Simulation summary

When bulk CdCl2 (R-3m) is measured, the band gap is 6.4 eV (single crystal, near-normal-incidence reflectance). When a (0 0 1)-oriented surface of cadmium dichloride (CdCl2) [Pnnm, No. 58] (3.9 Å film) is calculated with PBEsol, the computed minimum direct energy gap is 3.442 eV. When ordered Sn0.25Si0.75C [P3m1, No. 156] is calculated with HSE06@PBE, the computed minimum direct energy gap is 3.581 eV. Experimentally, CuNbO3 (C2/m) has a smallest direct gap of 2.09 eV (powder, diffuse reflectance). We ran PBE on CuNbO3 [R-3c] and found that its computed minimum direct energy gap is 0.418 eV. When the (100) surface of CsCNS [Pnma] (4.1 Å film) is calculated with PBE, the computed minimum direct energy gap is 4.119 eV. When a (11-20)-oriented surface of aluminium monoxycarbide (Al2CO) [P-6m2, No. 187] (6.9 Å film) is calculated with HSE06@PBE, the computed minimum direct energy gap is 3.509 eV. We ran PBE0@PBE on a (0 1 0)-oriented surface of ordered Sn0.5Si0.5O2 [Cmmm, No. 65] (9.7 Å film) and found that its computed minimum direct energy gap is 3.868 eV. When a freestanding sheet of SSeZr [P3m1, No. 156] (3 layers) is calculated with PBE+D3(BJ), the computed minimum direct energy gap is 1.171 eV. Experiment gives bulk SiO2 (P42/mnm) an optical gap of 8.75 eV (single crystal, 290 K, optical absorption threshold). We ran HSE06@PBE on a (1 1 0)-oriented surface of stishovite (silicon(IV) oxide) [P42/mnm, No. 136] (12.0 Å film) and found that its computed minimum direct energy gap is 5.912 eV. When the (010) surface of Al4PAs2Sb [Cm] (10.2 Å film) is calculated with HSE06, the computed minimum direct energy gap is 1.518 eV. We ran HSE06@PBE on a (1 0 0)-oriented surface of ordered Ga0.2Al0.8As [Imm2, No. 44] (4.0 Å film) and found that its computed minimum direct energy gap is 2.523 eV. As measured, bulk CsI (Pm-3m) has a band gap of 6.2 eV. We ran HSE06 on a (1 1 0)-oriented surface of CsCl-type caesium iodide [Pm-3m, No. 221] (16.5 Å film) and found that its computed minimum direct energy gap is 4.282 eV. We ran TPSS on a (1 0 1)-oriented surface of Hf2N2O [I4/mmm, No. 139] (11.2 Å film) and found that its computed minimum direct energy gap is 2.802 eV.